We ran r2SCAN on VTe₂ (vanadium ditelluride) (#187) (+2% (0001) biaxial strain) and found that its net magnetic moment is 0.33 μB/atom.

When Pt3Ag2Cu (P-3m1) is calculated with PBEsol, the volume is 14.9 Å³/atom.

We ran HSE06 on Ir1 Ta3 Zr2 (#166) and found that its calculated band gap is 0.00 eV.

We ran r2SCAN on Ga1 In4 P2 Sb3 (#160) (+2.4% (0001) biaxial strain) and found that its lowest optical phonon at the zone centre (negative if imaginary) is 28.94 cm⁻¹.

We ran SCAN+rVV10 on In4SbAs3 (Pm-3m) and found that its volume is 23.9 Å³/atom.

When Ca1 Cu1 Ga1 Sr1 (#160) is calculated with r²SCAN+rVV10, the density of states within about 0.2 eV of the Fermi level is 0.750 states/eV per atom and the mean Fermi velocity is 3.931 10⁵ m/s.

We ran PBEsol on Ge2 Hf1 O8 Zr1 (#119) (+1.6% biaxial (100) strain at constant perpendicular cell length) and found that its calculated band gap is 3.95 eV.

When InGa4P5 (I-4m2) is calculated with PBEsol, the hole mass (harmonic mean over directions) is 0.202 m_e, the shear modulus (Hill average) is 47.27 GPa, the Young's modulus (Hill average) is 118.6 GPa, the elastic constant C11 is 152.2 GPa and the elastic constant C12 is 30.10 GPa.

When NiPSe (P3m1) (on the lattice of NiPTe) is calculated with HSE06, the calculated band gap is 0.00 eV.

When Na₂ZrO₃ (sodium zirconate) (#15) (in the unit cell of Na₂TiO₃) is calculated with r2SCAN, the static dielectric constant is 6.2.

We ran PBEsol on Al2 As3 In2 P1 (#115) and found that its elastic constant C33 is 95.57 GPa, its elastic constant C44 is 44.59 GPa, its Poisson's ratio (Hill average) is 0.281, its Vickers hardness (empirical estimate) is 5.144 GPa, its longitudinal speed of sound in a polycrystal is 4.977 km/s and its transverse speed of sound in a polycrystal is 2.745 km/s.

When K2ScInO4 (P2/m) is calculated with PBEsol (remark: doubtful), the hole mass (harmonic mean over directions) is 1.262 m_e.

We ran PBEsol on Cu4 Sc3 Y1 (#123) (in the unit cell of YSc₃Pd₄) and found that its density of states within about 0.2 eV of the Fermi level is 0.651 states/eV per atom.

When Al2 C1 S1 (#122) is calculated with LDA, the calculated smallest direct gap is 1.529 eV.

We ran PBEsol on BaMg2Sb2 (P-3m1) and found that its volume is 31.6 Å³/atom. When it is measured, the volume is 31.92 Å³/atom (diffraction).

We ran MACE-MPA-0 (machine-learned potential) on Ge1 Pd1 Zr1 (#189) and found that its volume is 17.4 Å³/atom.

We ran HSE06 on Bi2 In1 Sb1 Se6 (#6) and found that its volume is 29.7 Å³/atom.

When Cd2 Hg1 Te6 Zn3 (#156) is calculated with Stillinger-Weber (force field), the volume is 31.0 Å³/atom.

We ran HSE06 on Hf2 P6 Sc3 Zr1 (#12) and found that its calculated band gap is 0.00 eV.

When As4 Mg1 Sn2 Zn1 (#82) is calculated with r2SCAN, the calculated smallest direct gap is 0.604 eV.

When KMg4Sb3 (R-3m) (+3% biaxial strain in the (0001) plane) is calculated with MACE-MPA-0+D3(BJ) (machine-learned potential), the lowest optical phonon at the zone centre (negative if imaginary) is 47.08 cm⁻¹.

We ran SG4 on CuPbBi (F-43m) (at 3 GPa) and found that its volume is 23.8 Å³/atom.

We ran r²SCANh on Cd1 Li1 O2 Rb1 (#12) (+2% (001) biaxial strain) and found that its calculated band gap is 2.39 eV.

We ran PBEsol on Cu3 Ru2 (#139) and found that its elastic constant C33 is 253.6 GPa, its elastic constant C44 is 117.5 GPa, its Poisson's ratio (Hill average) is 0.367, its longitudinal speed of sound in a polycrystal is 5.433 km/s, its transverse speed of sound in a polycrystal is 2.493 km/s and its elastic Debye temperature is 362.3 K.

We ran HSE06 on Ir1 Rh1 V1 (#194) and found that its formation energy is -0.53 eV/atom.

We ran vdW-DF2 on Mg3Zn3S2Se4 (Cm) and found that its volume is 25.3 Å³/atom.

We ran PET-OMat-S (machine-learned potential) on Pt2CuAs (Fm-3m) and found that its lowest optical phonon at the zone centre (negative if imaginary) is 89.85 cm⁻¹.

We ran PBEsol on Mo1 Pt1 Ru1 W1 (#47) and found that its volume is 14.7 Å³/atom.

We ran SevenNet-l3i5 (machine-learned potential) on Al3 Ni2 Sr1 (#191) and found that its formation energy is -0.44 eV/atom.

When ordered NbAs₀.₁₂₅P₀.₈₇₅ (#35) (under 3 GPa) is calculated with N12, the calculated band gap is 0.00 eV.

When Cu1 Sn3 Sr1 (#107) is calculated with HSE06, the formation energy is -0.33 eV/atom.

We ran LDA on As1 Au1 Ba2 (#160) and found that its formation energy is -0.83 eV/atom.